Crystal; Space group; Case; Method; Remark; Result; expt.
ordered MgGe0.5Si0.5N2; Pc; -; DFT-LDA; -; electron effective mass 0.31 m_e; -
copper niobium selenide; P-42m; Nb-site Ta, biaxially strained by -3% in the ordered crystal's own (001) plane, 1 out of 4; HSE06 hybrid DFT; -; "calculated maximum gap around the Fermi energy 1.973 eV; calculated E_gap (HOMO-LUMO) 1.973 eV"; undoped Cu3NbSe4 (P-43m): band gap 2.14 eV (powder, optical absorption)
ordered Mg0.5Zn0.5O; Cm; (010) surface plane, 8.2 Å thick film; DFT-LDA; -; E_vac − E_VBM 5.93 eV; -
ordered HfSe1.5Te0.5; P3m1; Se-site P (site 3 of 3), 1/12 substitution; DFT-LDA; doubtful: it includes the strain energy of another functional's geometry; substitutional energy 1.60 eV; -
Br4 Nb2 S3 Se1; Cm; nanosheet, thickness of 2 layers; HSE06@PBE; -; calculated E_g (direct) 2.175 eV; -
β-nickel monoaluminide; -; Al-site Pb, 1/16 substitution; DFT (PBEsol); -; density of states within about 0.4 eV of the Fermi energy 0.420 states/eV per atom; -
α-germanium; -; substitutional C impurity, 1/32 substitution; DFT-LDA; -; substitutional energy 2.26 eV; -